With r²SCAN, we obtain for CaMn2P2 [P-3m1] (uniaxial strain ε = -0.75% along [0001]) a calculated E_gap of 0.00 eV.

With MACE-MPA-0+D3(BJ) (machine-learned potential), we obtain for Si2Se3S [P21] an isotropic shear modulus μ (Hill approximation) of 9.77 GPa, a Young's modulus (Voigt–Reuss–Hill average) of 24.68 GPa, a maximum phonon frequency at Γ (simulation cell) of 478.6 cm^-1, an energy relative to the composition-weighted average of SiS2 and SiSe2 in their P21/c forms of 8.996 meV/atom and a Poisson's ratio (Voigt–Reuss–Hill average) of 0.263.

With rev-vdW-DF2, we obtain for CdI2-type HfS2 (under 1 GPa) a lowest Γ-point phonon frequency excluding acoustic modes (imaginary reported as negative) of 151.9 cm^-1, a directionally averaged lattice thermal conductivity κL at 300 K of 13.24 W/m-K, a phonon thermal conductivity κph in the plane normal to c at 300 K of 17.62 W/m-K, a lattice thermal conductivity κL along c at 300 K of 4.480 W/m-K and an isotropic average of the lattice thermal conductivity tensor at 300 K in the absence of isotopic disorder of 13.35 W/m-K.

Calculations on ZnCdSe2 [Pmc21] with r²SCAN0 yield a calculated lowest direct band-gap energy E_dir of 2.803 eV. When ZnCdSe2 (alloy, F-43m) is measured, the band gap is 2.1 eV (experimental value quoted from Adachi's 2009 compilation).